Calculated properties

Calculations on ZrTi5CrN7 (I4mm) with MACE-MPA-0 (machine-learned potential) yield a volume of 10.0 Å³ per atom.
With DFT-r2SCAN, we obtain for Ti4C3N (Pm-3m) a volume of 10.0 Å³ per atom.
Calculations on Ga6PAs5 (Cm) (under biaxial strain of -1.5% in the (001) plane) with MACE-MPA-0+D3(BJ) (machine-learned potential) yield a volume of 21.9 Å³ per atom.
Calculations on orthorhombic barium difluoride (Pnma) with PET-OMat-S (machine-learned potential) yield a volume of 18.8 Å³ per atom. When BaF2 (Fm-3m) is measured, the volume is 19.86 Å³/atom (diffraction).
Calculations on MgZnO2 (I-42d) with PET-OMat-S (machine-learned potential) yield a volume of 12.3 Å³ per atom.
Calculations on Li2TaNbO6 (R3) with DFT-PBE yield a volume of 11.5 Å³ per atom.
Calculations on Mo3WTe8 (Imm2) (+2.4% strain applied along the [010] axis) with rev-vdW-DF2 yield a volume of 25.9 Å³ per atom.
Calculations on Ba4KSb3O (I4/mcm) with DFT-PBE yield a volume of 37.1 Å³ per atom.
Calculations on InAlSc2Y2As6 (P2/m) with DFT-r2SCAN yield a volume of 22.2 Å³ per atom.
Calculations on BiMgLi2 (P4/mmm) with PBE+D3(BJ) yield a volume of 19.8 Å³ per atom.
Calculations on delta′-niobium(III) nitride (P63/mmc) (under biaxial strain of -1% in the (0001) plane) with DFT-PBEsol yield a volume of 10.3 Å³ per atom. Experiment gives unstrained NbN (P63/mmc) a volume of 10.55 Å³/atom (diffraction).
Calculations on B2 PtSc (Pm-3m) with r2SCAN+rVV10 yield a volume of 17.6 Å³ per atom. In experiments on PtSc (Pm-3m), the volume is 17.48 Å³/atom (diffraction).
With bond-order (force field), we obtain for CdZnTe2 (R3m) (under biaxial strain of +1.5% in the (0001) plane) a volume of 31.2 Å³ per atom.
Calculations on Hf4ZrW3C8 (Cm) with DFT-PBEsol yield a volume of 11.4 Å³ per atom.
With MACE-MPA-0 (machine-learned potential), we obtain for NbSc2BaO6 (R32) a volume of 13.8 Å³ per atom.
With DFT-PBEsol, we obtain for SnPb3Te4 (Pm-3m) a volume of 32.6 Å³ per atom.
Calculations on Ni2Ta (I4/mmm) with PET-OMAD-S (machine-learned potential) yield a volume of 12.8 Å³ per atom. In experiments on it, the volume is 13.11 Å³/atom (diffraction).
With DFT (LDA), we obtain for MnP-type palladium monosilicide (Pnma) a volume of 14.3 Å³ per atom. Experimentally, it has a volume of 14.51 Å³/atom (diffraction).
With DFT-PBE, we obtain for NbTaO4 (Cmmm) (under 8 GPa) a volume of 11.6 Å³ per atom.
With rSCAN, we obtain for cubic strontium hafnium oxide (Pm-3m) a volume of 13.8 Å³ per atom.
Calculations on Mo2Zr4BN (P-3m1) with PET-MAD-S 1.6 (machine-learned potential) yield a volume of 16.5 Å³ per atom.
Calculations on SnBaO2 (P4mm) with optB88-vdW yield a volume of 19.2 Å³ per atom.
Calculations on Al2AgCo (P4/mmm) (AFM stacking of FM (110) layers) with DFT-PBEsol yield a volume of 13.6 Å³ per atom.
Calculations on Ni2CoSi6 (Immm) (+1.5% strain applied along the [100] axis) with MACE-MPA-0 (machine-learned potential) yield a volume of 13.3 Å³ per atom.